Simulation summary

crystal & symmetry & case & functional & remark & result & observed \\
\hline
SnBr2 & Pnma & - & rev-vdW-DF2 & doubtful & electron band mass 0.92 m0 & - \\
Co2NiRu & Cmmm, orthorhombic & - & PBEsol & - & formation energy from the elements 0.14 eV per atom & - \\
ordered Ca3P0.5As1.5 & R-3m, rhombohedral & - & HSE06 & - & computed E_gap 1.52 eV & - \\
spinel Co3O4 & - & (111) in-plane biaxial strain of -2.25% & PBE+U & not the ground state & net magnetic moment μ 0.86 Bohr magnetons per atom & - \\
Br6OsTl2 & Fm-3m, cubic & - & PBEsol & - & net magnetic moment μ 0.22 Bohr magnetons per atom & - \\
TiNiGeSi & Pm & +1% uniaxial strain along [100] & PBEsol & - & V/N 14.0 Å³/atom & - \\
ordered In0.5Ga0.5S0.5Se0.5 & P-6m2, hexagonal & - & SevenNet-0+D3(BJ) (machine-learned potential) & without LO-TO splitting & highest phonon wavenumber at q = 0 (without LO–TO splitting) 278 1/cm & - \\
CoNi3B2 & Fmm2 & -1% uniaxial strain along [001] & PBEsol & - & V/N 8.4 Å³/atom & - \\
ordered IrGe0.25Si0.75 & Pm, monoclinic & - & r2SCAN & - & near-Fermi-level density of states (DOS, window half-width ≈ 0.2 eV) 0.465 states/eV per atom & - \\
Ni4Pd & Immm, orthorhombic & - & PET-OMat-S (machine-learned potential) & - & min. optical phonon freq. at Γ (imag. as negative) 106.8 1/cm & - \\
O2Si & P6322, hexagonal & (10-10) plane strained biaxially by +2.4%, remaining dimensions unchanged & LDA & - & total energy per atom referenced to zero strain 9.364 meV per atom; direction-averaged in-plane stress σip (positive for tension) 4.109 GPa & - \\
ordered Sn0.25Ge0.75Se & Pm, monoclinic & ε_[010] = -1.5%, uniaxial & LDA & - & total energy per atom referenced to zero strain 1.104 meV per atom; tension-positive uniaxial stress -1.021 GPa & - \\
ordered AlP0.25As0.5Sb0.25 & Amm2, orthorhombic & - & PBEsol+D3(BJ) & - & electron band mass 0.25 m0 & - \\
N2TiW & P4/mmm, tetragonal & - & PBE & - & near-Fermi-level density of states (DOS, window half-width ≈ 0.2 eV) 0.558 states/eV per atom; average band velocity magnitude at EF 6.310 10⁵ m/s & - \\
ordered Hg0.5Zn0.5Te & C2/m, monoclinic & - & PET-OMAD-S+D3(BJ) (machine-learned potential) & - & formation energy from the elements -0.08 eV per atom & - \\
AlGaSe3 & R-3c, rhombohedral & - & MACE-MPA-0 (machine-learned potential) & without LO-TO splitting & highest phonon wavenumber at q = 0 (without LO–TO splitting) 265 1/cm & - \\
MgN2Si & P-6m2, hexagonal & - & r2SCAN & - & computed E_gap 0.00 eV & MgN2Si (Pna21): band gap = 5.6 eV (X-ray emission and absorption) \\
ilmenite-type MnO3Sn & - & at 7.5 GPa & PBEsol+U & - & max. atomic spin moment ms 4.573 μ_B & - \\
tetragonal F2Pd & - & - & PBEsol & - & V/N 13.5 Å³/atom & volume = 13.87 Å³/atom (diffraction) \\
GeSn2N4 & Pm & - & PET-OMat-S (machine-learned potential) & - & min. optical phonon freq. at Γ (imag. as negative) 57.76 1/cm & - \\
OSn & P63mc, hexagonal & - & HSE06 & - & computed E_gap 1.76 eV & OSn (P4/nmm): band gap = 0.7 eV \\
Be2ClN2Sc & P-6m2, hexagonal & - & PBE & - & min. optical phonon freq. at Γ (imag. as negative) 24.00 1/cm & - \\
δ2-MoN & - & - & PBEsol+SOC & - & near-Fermi-level density of states (DOS, window half-width ≈ 0.2 eV) 0.460 states/eV per atom & - \\
Cd2Pb2SnTe5 & R3m, rhombohedral & (0001) in-plane biaxial strain of -1.5% & PET-OMat-S (machine-learned potential) & - & total energy per atom referenced to zero strain 2.437 meV per atom; direction-averaged in-plane stress σip (positive for tension) -0.840 GPa & - \\
GeSc2Se2Te2 & Imm2, orthorhombic & - & PBE & doubtful & mh* (harmonic average over directions) 0.277 m0 & - \\
RhY2Zn & P4/mmm, tetragonal & (001) plane strained biaxially by +3%, remaining dimensions unchanged & PBE & - & mean distance to the closest neighbouring atom 3.070 angstrom; minimum first-shell distance around Y 3.043 angstrom; longest Y–neighbour distance in the first coordination sphere 3.692 angstrom & - \\
LaTiSc2O6 & R32 & - & MACE-MPA-0 (machine-learned potential) & - & min. optical phonon freq. at Γ (imag. as negative) -223.3 1/cm & - \\
FeF2 & P42/mnm & - & r2SCAN & - & Voigt–Reuss–Hill shear modulus 34.74 GPa; E_VRH 94.51 GPa; max. atomic spin moment ms 3.683 μ_B; Poisson's ratio (Hill) 0.360; longitudinal wave speed cL in a polycrystal 6.057 km/s & ordered moment = 4.05 μB (for Fe, at a low temperature) \\
In2NP & P-4m2, tetragonal & - & PET-OMAD-S (machine-learned potential) & - & V/N 20.0 Å³/atom & - \\
Ge2Sc2S5 & - & sheet & PBEsol & - & average in-plane Young's modulus of the sheet 152.9 N/m & - \\
NaVO2S & P4/mmm & on the lattice of NaTaO2S & r2SCAN & - & net magnetic moment μ 0.00 Bohr magnetons per atom & - \\
ReSe2SnTe2 & Pm, monoclinic & at 3 GPa & r2SCAN+rVV10 & - & near-Fermi-level density of states (DOS, window half-width ≈ 0.2 eV) 0.412 states/eV per atom & - \\